Computed values

In experiments on CdSe (wurtzite, P63mc), the bulk modulus is 53 GPa. Calculations on zinc-blende cadmium selenide (F4̄3m) with DFT-r2SCAN yield a bulk modulus of 52 GPa. Calculations on Li₇HfO₆ (R3) with SevenNet-0 (machine-learned potential) yield a shear modulus (Hill average) of 41.70 GPa, a Young's modulus (Hill average) of 105.9 GPa, an elastic constant C11 of 125.2 GPa, an elastic constant C12 of 47.95 GPa, an elastic constant C13 of 53.63 GPa and an elastic constant C33 of 128.4 GPa. Calculations on In₄AsN₃ (P4̄3m) with DFT-r2SCAN yield a shear modulus (Hill average) of 41.20 GPa, a Young's modulus (Hill average) of 109.6 GPa, an elastic constant C11 of 142.0 GPa, an elastic constant C12 of 90.37 GPa, an elastic constant C44 of 56.38 GPa and a Poisson's ratio (Hill average) of 0.330. Calculations on Tl4AgAlH8 (Cmmm) with DFT-PBE yield a formation energy of 0.4 eV/atom. With PBE+D3(BJ), we obtain for trigonal selenium (+1% biaxial strain parallel to (112̄0)) an energy relative to the unstrained cell of 1.056 meV/atom and a mean in-plane stress, positive in tension of 0.730 GPa. As measured, BaZrO3 (Pm-3m) has a volume of 14.73 Å³/atom (diffraction). Calculations on cubic BaZrO3 (Pm-3m) with DFT-r2SCAN yield a volume of 15 Å³/atom. With DFT-PBEsol, we obtain for YScN₂ (C2/m) (+1.6% uniaxial deformation along [100]) an energy relative to the unstrained cell of 3.265 meV/atom and a uniaxial stress, positive in tension of 5.282 GPa. With PBEsol0, we obtain for delafossite copper aluminum oxide (R3̄m) a calculated band gap of 4.1 eV. With WC, we obtain for Sc₂HfO₅ (Cmc2₁) an electron effective mass of 1.72 m_e. Experiment gives unstrained Mo4GaSe8 (F-43m) a volume of 20.42 Å³/atom (300 K, diffraction). With MACE-MPA-0 (machine-learned potential), we obtain for lacunar spinel Mo₄GaSe₈ (+2.4% biaxial strain parallel to (110)) a volume of 22 Å³/atom. With DFT-PBEsol, we obtain for BiMnO₃ (bismuth manganite) (Pm3̄m) (remark: doubtful) a density of states within about 0.2 eV of the Fermi level of 0.290 states/eV per atom. Experimentally, SrO (Fm-3m) has a volume of 17.01 Å³/atom (diffraction). With PBE+D4, we obtain for SrO (strontium oxide) (P6₃/mmc) (starting from the wurtzite structure) a volume of 21 Å³/atom. With SevenNet-0 (machine-learned potential), we obtain for Sn2GeSi3N8 (Pm) (+2.4% uniaxial strain along [001], other dimensions held) an energy relative to the unstrained cell of 4.807 meV/atom and a uniaxial stress, positive in tension of 5.089 GPa. Calculations on cubic cesium antimonide with DFT-r2SCAN yield a formation energy of -0.5 eV/atom. With DFT (LDA), we obtain for CuAu-ordered InGaSb2 (P-4m2) (+2% biaxial strain in the (001) plane) an energy relative to the unstrained cell of 5.412 meV/atom and a mean in-plane stress, positive in tension of 1.359 GPa. Calculations on a nanosheet of GeS (germanium monosulfide) (biaxial strain ε∥ = +3%) with DFT-PBE yield an ionization potential of 5.2 eV. Calculations on WMoO6 (Amm2) (at 6 GPa) with vdW-DF2 yield an electron effective mass of 0.42 m_e. With DFT-PBE, we obtain for InAlO3 (R-3) a density of 5.792 g/cm³, a mean distance to the nearest neighbour of 1.956 Å, a lattice constant a of 5.154 Å, a lattice constant c of 14.19 Å and a mean distance from the In site to its 6 nearest neighbours of 2.222 Å. Calculations on Hf₂ZrTiO₈ (P4̄2m) (+1.5% biaxial strain parallel to (001)) with PET-OMat-S (machine-learned potential) (remark: without LO-TO splitting) yield a highest zone-center phonon of 714 cm-1. With PBE0, we obtain for cubic SrZrO3 (Pm-3m) a calculated band gap of 5.7 eV. Calculations on Hf3Zr3TiN7 (I4mm) with DFT-PBE yield a formation energy of -1.7 eV/atom. Calculations on SrNaIn₂ (Fm3̄m) (-0.8% uniaxial deformation along [110]) with PET-OMat-S (machine-learned potential) (remark: without LO-TO splitting) yield a highest zone-center phonon of 143 cm-1. Calculations on NbSiC₂ (P3m1) with DFT-r2SCAN (remark: doubtful: it includes the strain energy of another functional's geometry) yield a formation energy of -0.1 eV/atom. With DFT-PBE, we obtain for VSiC2 (P3m1) (on the lattice of TaSiC2) a magnetic moment of 0.1 μB/atom. Calculations on ordered Sn₀.₅Si₄.₅C (P3) with HSE06@PBE yield a calculated smallest direct gap of 1.753 eV. Calculations on ScInV₂O₈ (P3̄m1) with DFT-r2SCAN yield a magnetic moment of 0.0 μB/atom. In the lab, unstrained Al2O3 (corundum, R-3c) shows a highest zone-centre phonon of 751 cm⁻¹ (ceramic, Raman backscattering). With DFT-PBEsol, we obtain for Al₂O₃ (alumina) (R3m) (biaxially strained by +1.5% in the (0001) plane, cell otherwise fixed) (remark: without LO-TO splitting) a highest zone-center phonon of 780 cm-1. As measured, Bi2Sn2O7 (phase not stated) has an optical gap of 2.79 eV (powder, direct-transition Tauc plot, UV-vis diffuse reflectance). With HSE06@PBE, we obtain for pyrochlore bismuth stannate a calculated band gap of 3.8 eV. Calculations on CsAuCuBr₃ (Ama2) with DFT-PBE (remark: without LO-TO splitting) yield a highest zone-center phonon of 209 cm-1. With SevenNet-l3i5 (machine-learned potential), we obtain for LaYTa2O8 (C2) (-2.4% biaxial strain in the (100) plane, other dimensions held) an energy relative to the unstrained cell of 16.04 meV/atom and a mean in-plane stress, positive in tension of -8.486 GPa. With revPBE, we obtain for Cs₂VPbCl₆ (Fm3̄m) an electron effective mass of 0.69 m_e. With DFT-PBEsol, we obtain for ordered W₀.₇₅Mo₀.₂₅O₃ (I4mm) (external pressure of 3 GPa) (remark: doubtful) an electron effective mass of 0.23 m_e.